DFT results

Experimentally, ZnMoO4 (P2/c) has an optical gap of 3.17 eV (at an unstated temperature, by optical absorption, on a powder of microcrystals). Experimentally, ZnMoO4 (wolframite, P2/c) has a band gap of 3.22 eV.
Q: What does HSE give for zinc molybdenum oxide (ZnMoO4) [#15]?
A: The computed least direct gap is 4.22 eV and the computed band gap with spin-orbit coupling is 4.08 eV.

Task: estimate the r²SCAN+rVV10 result for the Ba-Pd-Pt-Bi compound Ba2PdPt3Bi4 [#115].
Answer: colour CIELAB (L*) 70, colour CIELAB (a*) 4, colour CIELAB (b*) 1 and colour CIELAB (C*) 4

Task: estimate the r²SCAN result for the Ti-Fe-Al compound TiFe6Al [#123].
Answer: states at the Fermi level per eV per atom of its element (Ti 3d) 0.37, states at the Fermi level per eV per atom of its element (Fe 3d) 0.40 and states at the Fermi level per eV per atom of its element (Al 3p) 0.23

Task: estimate the r²SCAN+rVV10 result for barium gold phosphide (Ba2AuP) [#225].
Answer: volume 29.9 Å³ per atom

Task: estimate the r²SCAN result for the Pd-Au compound PdAu2 [#12].
Answer: volume 16.6 Å³ per atom

Q: What does r²SCAN+rVV10 give for sodium gallium telluride (Na2Ga2Te3) [#12]?
A: The field gradient Vzz (Ga) is -7.64 ×10²¹ V/m², the field gradient's asymmetry (Ga) is 0.00, the quadrupole coupling size (Ga) is 31.6 MHz and the highest NQR line (Ga) is 15.8 MHz.

Q: What does r²SCAN give for vanadium molybdenum gallium carbide (VMoGaC) [#186]?
A: The field gradient Vzz (C) is -0.02 ×10²¹ V/m².

Q: What does r²SCAN give for barium rhodium silicide (BaRh6Si4) [#187]?
A: The colour CIELAB (L*) is 80, the colour CIELAB (a*) is -2, the colour CIELAB (b*) is 6 and the colour CIELAB (C*) is 7.

Q: What does r²SCAN+rVV10 give for the Cs-Tl-Pb-Bi compound CsTlPbBi2 [#119]?
A: The band centre from the Fermi level (filled shells, Bi 6p) is -2.36 eV.

Q: What does r²SCAN shifted to the HSE06 gap give for Ba2PtPuO6 [C2/m]?
A: The computed onset above band gap is 0.11 eV, the onset of direct absorption at 10 per μm is 1.30 eV, the direct absorption at 589 nm is 17 per μm and the efficiency of an ideal solar cell 0.5 μm thick by direct absorption is 29.1 %.

Task: estimate the r²SCAN result for yttrium nickel antimonide (YNiSb) [#186].
Answer: mean Bader basin volume (Y) 15.4 Å³, mean Bader basin volume (Ni) 17.1 Å³ and mean Bader basin volume (Sb) 28.8 Å³

Q: What does r²SCAN give for AgTeF5 [C2/c]?
A: The energy above hull is 174 meV/atom, the cohesive energy is 3.15 eV/atom, the density is 4.39 g/cm³ and the formation energy with spin-orbit coupling is -1.775 eV/atom.